Computed values

MgPb3TeS2Se in P1 was studied in MACE-MPA-0 (machine-learned potential), where its volume equals 28.6 Å³ per atom.
Cu2AlTeSe2 in Cmc21 was studied in PBEsol, where its volume equals 22.4 Å³ per atom.
Zr6Ni2Li3CuAl6 in P-6 was studied in MACE-MPA-0 (machine-learned potential), where its volume equals 16.6 Å³ per atom.
Within r2SCAN, WSnF5 in C2/c is found to have a volume of 15.2 Å³ per atom.
NbCo3NiAg in R3m was studied in PBEsol, where its volume equals 12.2 Å³ per atom.
Within PET-OMat-S (machine-learned potential), RuPt in P4/mmm is found to have a volume of 14.6 Å³ per atom.
VWIrRh5 in Amm2 was studied in PET-OMAD-S (machine-learned potential), where its volume equals 13.6 Å³ per atom.
Within PBEsol, AgCuF6 in R-3 is found to have a volume of 13.4 Å³ per atom.
Within r2SCAN, V3Ru in Fm-3m is found to have a volume of 13.1 Å³ per atom.
Mn2SSe2 in R-3m was studied in r2SCAN+rVV10, where its volume equals 19.7 Å³ per atom.
Within PET-OMat-S (machine-learned potential), RhCoP in P4/nmm is found to have a volume of 12.0 Å³ per atom.
PuZn2 in Fd-3m was studied in PBEsol, where its volume equals 17.8 Å³ per atom. Measurements on PuZn2 (Fd-3m) find a volume of 19.47 Å³/atom (diffraction).
Within PBEsol, Sc4TiN5 in I4/mmm is found to have a volume of 10.7 Å³ per atom.
Within r2SCAN, Ni6Ga8Al in R-3 is found to have a volume of 13.6 Å³ per atom.
Within SOGGA11, Ba2CuAsO in P21/m is found to have a volume of 25.8 Å³ per atom.
Within r2SCAN, InGa2Bi3 in P2/m is found to have a volume of 27.4 Å³ per atom.